Computed values

Calculations on Cl4 Er1 Na1 in P2/c with r2SCAN+rVV10 (remark: without LO-TO splitting) yield a highest optical phonon frequency at Γ of 299 1/cm.
With DFT-r2SCAN, we obtain for Ca5 Ga3 in I4/mcm (remark: without LO-TO splitting) a highest optical phonon frequency at Γ of 223 1/cm.
With r2SCAN+U, we obtain for Ge2 Mo1 O6 in C2/c (remark: without LO-TO splitting) a highest optical phonon frequency at Γ of 985 1/cm.
Calculations on CoSbS (cobalt sulfoantimonide) in P2_13 with DFT-r2SCAN (remark: without LO-TO splitting) yield a highest optical phonon frequency at Γ of 354 1/cm.
With DFT-r2SCAN, we obtain for Ca3 Ir1 O6 in P2_1/c (remark: without LO-TO splitting) a highest optical phonon frequency at Γ of 742 1/cm.
With DFT-r2SCAN, we obtain for Bi1 La1 O6 Sr2 in R-3 (remark: without LO-TO splitting) a highest optical phonon frequency at Γ of 638 1/cm.
Calculations on Ta2C (ditantalum carbide) in Pbcn with DFT-r2SCAN (remark: without LO-TO splitting) yield a highest optical phonon frequency at Γ of 720 1/cm.
Calculations on ordered Sn0.75Ge0.25S in Pm with r2SCAN+rVV10 (remark: without LO-TO splitting) yield a highest optical phonon frequency at Γ of 307 1/cm.
Calculations on S3 Sn1 Zr1 in Pnma with r2SCAN+rVV10 (remark: without LO-TO splitting) yield a highest optical phonon frequency at Γ of 337 1/cm. When S3 Sn1 Zr1 (Pnma) is measured, the highest zone-centre phonon is 331.5 cm⁻¹ (single crystal, 5 K, Raman).
With DFT-r2SCAN, we obtain for Ag3VO4 in I-42m (remark: has imaginary modes; without LO-TO splitting) a highest optical phonon frequency at Γ of 795 1/cm. Experimentally, Ag3VO4 (C2/c) has a highest zone-centre phonon of 822 cm⁻¹ (powder, 295 K, Raman spectroscopy).
With r2SCAN+rVV10, we obtain for NdSBr in P21/c (remark: without LO-TO splitting) a highest optical phonon frequency at Γ of 326 1/cm.
Calculations on Ba1 Ge12 Pt4 in Im-3 with DFT-r2SCAN (remark: without LO-TO splitting) yield a highest optical phonon frequency at Γ of 228 1/cm.
Calculations on In2 Ir1 Sr1 in Cmcm with DFT-r2SCAN (remark: without LO-TO splitting) yield a highest optical phonon frequency at Γ of 157 1/cm.
With r2SCAN+rVV10, we obtain for YO(NO3) (yttrium oxide nitrate) in Pcca (remark: without LO-TO splitting) a highest optical phonon frequency at Γ of 1654 1/cm.
With DFT-r2SCAN, we obtain for collinsite (Ca2Mg(PO4)2·2H2O) (remark: without LO-TO splitting) a highest optical phonon frequency at Γ of 3209 1/cm.
With r2SCAN+rVV10, we obtain for Ba2 Ca1 S4 Sn1 in P2/m (remark: has imaginary modes; without LO-TO splitting) a highest optical phonon frequency at Γ of 241 1/cm.
Calculations on Bi1 Ca2 Nb1 O6 in Cmc2_1 with DFT-r2SCAN (remark: without LO-TO splitting) yield a highest optical phonon frequency at Γ of 842 1/cm.
With DFT-r2SCAN, we obtain for Cu2InO4 in I41/a (remark: without LO-TO splitting) a highest optical phonon frequency at Γ of 660 1/cm.
With r2SCAN+rVV10, we obtain for As1 P1 Sr3 in P2_1/c (remark: without LO-TO splitting) a highest optical phonon frequency at Γ of 263 1/cm.
Calculations on La1 Mn2 O12 Sr3 W2 in P1 with r2SCAN+U (remark: without LO-TO splitting) yield a highest optical phonon frequency at Γ of 797 1/cm.
With DFT-r2SCAN, we obtain for C1 F1 K1 O3 Zn1 in P-6c2 (remark: without LO-TO splitting) a highest optical phonon frequency at Γ of 1451 1/cm.
With r2SCAN+U+rVV10, we obtain for Ca3 Cl2 Fe2 O5 in I4/mmm (remark: has imaginary modes; without LO-TO splitting) a highest optical phonon frequency at Γ of 792 1/cm.
With DFT-r2SCAN, we obtain for chalcopyrite Ga0.5Al0.5As in I-42d (remark: without LO-TO splitting) a highest optical phonon frequency at Γ of 365 1/cm.
Calculations on Mg3 Mn1 Te4 in P-4m2 with r2SCAN+rVV10 (remark: without LO-TO splitting) yield a highest optical phonon frequency at Γ of 291 1/cm.
Calculations on jarosite-type KFe3(SeO4)2(OH)6 with r2SCAN+U (remark: without LO-TO splitting) yield a highest optical phonon frequency at Γ of 3580 1/cm.
Calculations on Cu2MgSnSe4 in I-4 with DFT-r2SCAN (remark: without LO-TO splitting) yield a highest optical phonon frequency at Γ of 285 1/cm.
Calculations on O1 Sb2 Sr2 Zn2 in P6_3/mmc with DFT-r2SCAN (remark: without LO-TO splitting) yield a highest optical phonon frequency at Γ of 560 1/cm.
Calculations on Ba1 Cu2 Se4 Zr1 in I222 with r2SCAN+rVV10 (remark: has imaginary modes; without LO-TO splitting) yield a highest optical phonon frequency at Γ of 278 1/cm.
With DFT-r2SCAN, we obtain for Ba1 Ge3 Rh1 in I4mm (remark: without LO-TO splitting) a highest optical phonon frequency at Γ of 212 1/cm.
With DFT-r2SCAN, we obtain for D024 TiPt3 in P6_3/mmc (remark: without LO-TO splitting) a highest optical phonon frequency at Γ of 245 1/cm.
Calculations on As4 La2 O9 in P-1 with DFT-r2SCAN (remark: without LO-TO splitting) yield a highest optical phonon frequency at Γ of 823 1/cm.
With r2SCAN+U, we obtain for Cl6 K2 U1 in P-1 (remark: without LO-TO splitting) a highest optical phonon frequency at Γ of 294 1/cm.